We ran hybrid DFT (HSE06) on cubic TiSnF6 (Fm-3m, No. 225) and found that its calculated E_g (direct) is 4.064 eV.
When Cu2CoIrS4 (Pm) is calculated with PET-OMat-S (machine-learned potential), the atomic volume is 17 Å3/atom.
When cubic AcSCl (F-43m, No. 216) is calculated with DFT (r2SCAN), the atomic volume is 29 Å3/atom.
We ran hybrid DFT (HSE06) on monoclinic ZrHfCa2O6 (C2/m, No. 12) and found that its E_form is -3.4 eV per atom.
We ran DFT (r2SCAN) on TiNi2Si (Fm-3m) and found that its frequency of the lowest Γ-point optical mode (negative values denote imaginary frequencies) is 113.1 cm-1.
When Cd5S4Se (I-4) is calculated with Stillinger-Weber (force field) (remark: without LO-TO splitting), the highest Γ-point phonon frequency is 376 cm-1.
We ran DFT (r2SCAN) on trigonal Mg4Hg2SeTe5 (P3m1, No. 156) (+1.6% uniaxial strain along [11-20]) (remark: without LO-TO splitting) and found that its highest Γ-point phonon frequency is 298 cm-1.
When rock-salt tantalum(IV) carbide (-1% biaxial strain in the (110) plane) is calculated with DFT (r2SCAN), the ρ_calc is 14.61 g cm⁻³, the mean nearest-neighbor separation is 2.209 angstrom, the d_min(Ta–first shell) is 2.209 angstrom, the maximum distance from Ta to its first-shell neighbors is 2.228 angstrom and the strain perpendicular to the (110) plane is 0.706 %. In experiments on unstrained TaC (Fm-3m), the density is 14.4 g/cm³ (X-ray).
We ran HSEsol on NiAs-type chromous sulfide (on the lattice of NbS) and found that its N(E) within ~0.2 eV of E_F is 0.306 states/eV per atom, its spin polarization P close to the Fermi level is 72.26 % and its highest spin magnetic moment among all atomic sites is 3.708 μ_B. Experiment gives unstrained CrS (C2/c) an ordered moment of 3.4 μB (for Cr, 77 K).
We ran vdW-DF on thortveitite-type indium digermanate (+1% biaxial strain in the (001) plane) and found that its atomic volume is 14 Å3/atom. When unstrained In2Ge2O7 (C2/m) is measured, the volume is 12.54 Å³/atom (diffraction).
When rhombohedral Y2SbSe (R-3m, No. 166) (on the lattice of Sc2SbSe) is calculated with optB88-vdW+U+SOC, the calculated band gap is 0.0 eV.
When ScAlO3 (R32) is calculated with DFT (r2SCAN) (remark: without LO-TO splitting), the highest Γ-point phonon frequency is 695 cm-1.